β-Sn3N4 [P63/m], (0001) surface, 8.7 Å film by GGA-PBE → mean distance to the closest neighbouring atom 2.031 Å, film thickness measured between the outermost atomic centers 7.702 Å, minimum interatomic distance 1.973 Å
hexagonal Ge [#194], point defect Zn_Ge (site 1 of 2), 1 in 36 by GGA-PBE → density of states within about 0.4 eV of the Fermi energy 0.466 states/eV per atom
MgZnO2, (110) film, about 8 Å thick ({100} on the underlying cubic axes), with Hg for the outermost Zn by GGA-PBEsol → vacuum work function 3.51 eV
monoclinic As2STe2(010) surface [#8], 5.9 Å film by r²SCAN → VBM depth below vacuum 4.50 eV
tetragonal Si5C [#119], point defect As_C, 1 in 5 by r²SCAN → lattice parameter a 3.654 Å, c 15.38 Å, average bond length at the dopant site (4 nearest neighbors) 2.493 Å, relative change in volume per atom 4.004 %
monoclinic HfTiSe2Te2 [#6], 2D slab, 1 layer by rev-vdW-DF2 → formation energy per atom -0.92 eV atom⁻¹
Hf2Au, (110)-oriented film, about 9 Å thick, with Cu for the outermost Au by GGA-PBEsol → mean distance to the closest neighbouring atom 2.757 Å, vertical distance between the top and bottom atoms 6.595 Å, first-neighbor distance from a substitutional site to the film's host atoms 2.715 Å
KNaAu2S2 [Amm2] by GGA-PBE → lattice parameter a 6.978 Å, lattice parameter b 6.033 Å, c 7.937 Å, calculated density 5.169 g/cm³, mean distance to the closest neighbouring atom 2.568 Å, average distance d_avg from Na to the 4 nearest atoms 3.057 Å
MgCu2-type ZrZn2 by GGA-PBEsol → density of states within about 0.4 eV of the Fermi energy 0.947 states/eV per atom
tetragonal InAgTe2(100) surface [#113], 11.0 Å film by r2SCAN+D3(BJ) → electron affinity 4.74 eV
1T-TiSe2 by LDA → density of states within about 0.2 eV of the Fermi energy 0.311 states/eV per atom, mean carrier speed at the Fermi energy 4.427 10⁵ m/s
tetragonal Cs5Sr2Bi3 [#139] by PET-OMat-S+D3(BJ) (machine-learned potential) → B0 14 GPa
rocksalt CdO(001) surface, 18.8 Å film by LDA → density of states within about 0.2 eV of the Fermi energy 0.215 states/eV per atom
hcp Ru(0001) surface [#194], 4.3 Å film by LDA → density of states within about 0.2 eV of the Fermi energy 1.369 states/eV per atom
trigonal ordered GaTe0.5Se0.5 [#156], 2D slab, 2 layers by PBE0@PBE → computed direct band gap 2.239 eV [expt.: GaTe0.5Se0.5 (alloy, monoclinic, C2/m): band gap 1.8 eV (nanostructure, photoluminescence)]
Ag2Au3Bi [R32] by GGA-PBE → formation energy per atom 0.02 eV atom⁻¹
Mg3Zn2O5 [Immm], In substituting for Zn, 1 in 10 by PBEsol+D3 (remark: doubtful: it includes the strain energy of another functional's geometry) → substitutional energy 1.98 eV
tetragonal In2GaSb3(100) surface [#119], 4.6 Å film by PBE+D3 → electron affinity 3.95 eV
MgPbSeTe [R3m], neutral Li interstitial, 28-atom cell, from the pure elements by r²SCAN (remark: doubtful) → formation energy 0.05 eV
orthorhombic LaNi2Si2 [#69] by LAK (remark: doubtful) → density of states within about 0.4 eV of the Fermi energy 0.671 states/eV per atom
BN [P-6m2], sheet, 4 layers by GGA-PBEsol → CBM effective mass 0.53 mₑ
3C-SiC, point defect P_C, 1 in 27 by LDA → computed largest energy gap near the Fermi level 1.213 eV, computed electronic gap between occupied and empty levels 0.000 eV [expt.: undoped SiC (3C, F-43m): band gap 2.2 eV (298 K)]
hexagonal MoSiC2 [#186] by LDA → density of states within about 0.4 eV of the Fermi energy 0.508 states/eV per atom
cubic Pt3Hg [#221], point defect Zn_Hg, 1 in 8 by r²SCAN → substitutional energy -1.53 eV
monoclinic HfVSe4 [#10], 2D slab, 1 layer by PBE+D3(BJ) → formation energy per atom -0.84 eV atom⁻¹
trigonal Cd2ZnTe3(11-20) surface [#156], 6.7 Å film by GGA-PBEsol → VBM depth below vacuum 5.26 eV
orthorhombic CoNiGeSi(110) surface [#25], 8.9 Å film by GGA-PBEsol → vacuum work function 4.86 eV
α-LiGaO2(11-20) surface, 7.2 Å film by GGA-PBEsol → electron affinity 3.19 eV
orthorhombic TaNbCN(100) surface [#25], 7.8 Å film by GGA-PBEsol → surface energy per unit area 2.97 J/m^2
Ca6AuMg [C2/m], (100) surface, 5.9 Å film by GGA-PBE → surface energy per unit area 0.56 J/m^2
rhombohedral MoSn2S6 [#148], 2D slab, 2 layers by LDA (remark: doubtful: the cells may differ in a second way, such as a distortion that only some of them made, so their differences needn't come from the stated change) → cleaving energy 0.25 J/m^2
monoclinic Al3InGa2P3As3 [#8], point defect S_P (site 1 of 2), 1 in 9 by r²SCAN (remark: doubtful: it includes the strain energy of another functional's geometry) → substitutional energy 0.50 eV